HSE gives Sr$_{3}$AlSbO$_{7}$ (I4mm, tetragonal) a volume per atom of 13 Å^3/atom. r²SCAN gives TaMn$_{2}$Pd$_{9}$ (I4/mmm, tetragonal) a volume per atom of 15 Å^3/atom. r²SCAN predicts that SrIn$_{3}$ (P6$_{3}$/mmc, hexagonal) has a volume per atom of 29 Å^3/atom. r²SCAN predicts that Zr$_{5}$N$_{2}$ (R$\bar{3}$m, rhombohedral) has a volume per atom of 17 Å^3/atom. In experiments on AuSb2 (Pa-3), the volume is 24.60 Å³/atom (diffraction). r²SCAN predicts that AuSb$_{2}$ (Pa$\bar{3}$, cubic) has a volume per atom of 25 Å^3/atom. r²SCAN gives ScZr$_{4}$N$_{5}$ (C2/m, monoclinic) a volume per atom of 12 Å^3/atom. Experiment gives Sr2Zn2As3 (C2/m) a volume of 23.86 Å³/atom (173 K, diffraction). r²SCAN predicts that Sr$_{2}$Zn$_{2}$As$_{3}$ (C2/m, monoclinic) has a volume per atom of 24 Å^3/atom. Experimentally, CoSn2 (I4/mcm) has a volume of 18.42 Å³/atom (diffraction). r2SCAN+rVV10 predicts that CoSn$_{2}$ (I4/mcm, tetragonal) has a volume per atom of 18 Å^3/atom. r²SCAN predicts that K6Pb2O5 (P-1) has a volume per atom of 23 Å^3/atom. r2SCAN+rVV10 gives ZnSnSbP (I212121) a volume per atom of 26 Å^3/atom. r2SCAN+rVV10 gives Ta$_{5}$W$_{4}$ (I4/mmm, tetragonal) a volume per atom of 17 Å^3/atom. r²SCAN gives ScGeO (P4/nmm) a volume per atom of 16 Å^3/atom. r²SCAN predicts that Sc$_{2}$Au$_{2}$Sn (P4/mbm, tetragonal) has a volume per atom of 20 Å^3/atom. Experiment gives TlAgSe2 (P-31m) a volume of 28.01 Å³/atom (diffraction). r2SCAN+rVV10 gives chalcopyrite TlAgSe$_{2}$ a volume per atom of 29 Å^3/atom. In experiments on LiNbS2 (P63/mmc), the volume is 15.49 Å³/atom (diffraction). r2SCAN+rVV10 predicts that 2H-LiNbS2 (P63/mmc) has a volume per atom of 16 Å^3/atom. r²SCAN predicts that BaRuO$_{4}$ (I4$_{1}$/a, tetragonal) has a volume per atom of 17 Å^3/atom.